Computed values

| crystal | symmetry | case | functional | remark | result | expt. |
|---|---|---|---|---|---|---|
| As4Ga4InSb | Cm, monoclinic | - | SevenNet-l3i5 (machine-learned potential) | - | lowest optical phonon at the zone centre (negative if imaginary) 54.83 cm⁻¹ | - |
| Mn3Sn | P63/mmc, hexagonal | shear strain of +1.2% between the [0001] and [1-100] directions | PET-OMat-S (machine-learned potential) | - | energy relative to the unstrained cell 0.458 meV/atom; shear stress 0.947 GPa | - |
| Ag2AlGaO4 | P2/m | on the lattice of Ag2ScAlO4 | HSE | - | mean distance to the nearest neighbour 2.013 Å; mean distance from the Ga site to its 6 nearest neighbours 2.034 Å | - |
| scheelite-type KTcO4 | I41/a | +1.6% biaxial strain in the (001) plane | rSCAN | doubtful | hole mass (harmonic mean over directions) 5.179 m_e | - |
| Ba3Se4Zn | R-3c, rhombohedral | uniaxial strain ε = -0.8% along [0001] | r²SCAN | - | mean transverse strain 0.167 % | - |
| Co2Ga2Ir2RuZn | P4mm, tetragonal | - | optB88-vdW | - | net moment 0.52 μB per atom | - |
| TaW3Se8 | Pmm2 | +0.8% biaxial strain in the (010) plane | r²SCAN+D3(BJ) | - | density of states within about 0.4 eV of the Fermi level 0.260 states/eV per atom; energy relative to the unstrained cell 1.863 meV/atom; mean in-plane stress, positive in tension 1.808 GPa | - |
| In6S7 | P21/m | +1.6% uniaxial strain along [010] | PET-MAD-S 1.6 (machine-learned potential) | - | volume 23.5 Å³ per atom | unstrained In6S7 (P21/m): volume = 22.86 Å³/atom (diffraction) |
| Ag2Br2Cl2Mg | Cmmm, orthorhombic | - | GGA-PBEsol | doubtful | hole mass (harmonic mean over directions) 0.538 m_e | - |
| C3In2N6 | C2/m, monoclinic | - | GGA-PBEsol | doubtful | hole mass (harmonic mean over directions) 2.596 m_e | - |
| PdRu6 | R-3m, rhombohedral | - | SG4 | - | volume 13.5 Å³ per atom | - |
| cubic Br6K2Te | - | uniaxial strain ε = -1% along [001] | MACE-MPA-0+D3(BJ) (machine-learned potential) | - | volume 34.1 Å³ per atom | unstrained Br6K2Te (Fm-3m): volume = 34.47 Å³/atom (diffraction) |
| Cd3Zn4Te7 | Cm | - | r²SCAN | - | transverse speed of sound in a polycrystal 1.855 km/s; elastic Debye temperature 196.1 K | - |
| NO2ScZr | Imma, orthorhombic | - | LDA | doubtful: it includes the strain energy of another functional's geometry | energy of formation -2.92 eV per atom | - |
| NiV | P4/mmm, tetragonal | - | PET-OMat-S (machine-learned potential) | - | volume 11.9 Å³ per atom | - |
| Ba3ZnP2O | P4/mmm | - | MS-B86bl | - | energy of formation -1.27 eV per atom | - |
| YSc4N5 | R-3m | - | GGA-PBEsol | - | energy of formation -2.02 eV per atom | - |
| C2HfN2Ti3 | R-3m, rhombohedral | - | PET-OMat-S (machine-learned potential) | - | energy of formation -1.34 eV per atom | - |
| C14H6Mn2O6 | P-1, triclinic | - | r²SCAN+D3(BJ) | doubtful | mean electron mass 6.39 electron masses | - |
| C4GeNb2Ti | P3m1, trigonal | in the unit cell of Nb2TiSiC4 | HSEsol+SOC | - | calculated band gap 0.00 eV | - |
| Sc2Ru3Co | R-3m | +2% uniaxial strain along [0001] | HSE | - | net moment 0.11 μB per atom | - |
| CaMgO6Sn2 | Pmn21, orthorhombic | - | rigid-ion Morse (force field) | - | lowest optical phonon at the zone centre (negative if imaginary) 50.19 cm⁻¹ | - |
| OTi | P-62m, hexagonal | - | HSE | - | volume 10.1 Å³ per atom | OTi (Fm-3m): volume = 9.11 Å³/atom (diffraction) |
| cubic double perovskite AlO6Sr2Ta | - | (110) biaxial strain, ε = +1% | r²SCAN | - | volume 12.0 Å³ per atom | - |
| Nb5Ga6 | Cmmm | - | PET-MAD-S 1.6 (machine-learned potential) | - | volume 16.5 Å³ per atom | - |
| AlLaO4Sr | I4mm, tetragonal | - | WC | - | calculated band gap 3.03 eV | - |
| CuHgNaS4Si | I-4, tetragonal | in the unit cell of CuAgHgSiS4 | HSE12s | - | calculated band gap 2.06 eV | - |
| CMn2 | C2/m, monoclinic | parallel spins | GGA-PBEsol | - | lattice constant a 4.792 Å; lattice constant b 2.769 Å; lattice constant c 4.282 Å; density 7.124 g/cm³; mean distance to the nearest neighbour 1.930 Å | - |
| Cr2Ir | Fd-3m | -0.5% biaxial strain in the (001) plane | optB86b-vdW | - | density of states within about 0.2 eV of the Fermi level 0.771 states/eV per atom | - |
| Fe6GeTl | P4/mmm, tetragonal | - | LDA | - | net moment 1.69 μB per atom | - |
| CoNi3Si4 | Pmc21 | -3% biaxial strain in the (001) plane | r²SCAN | - | volume 11.4 Å³ per atom | - |
| C8H18N4O6 | P21/c, monoclinic | pressure: 0.5 GPa | HSE06+D3(BJ) | - | calculated smallest direct gap 5.252 eV | - |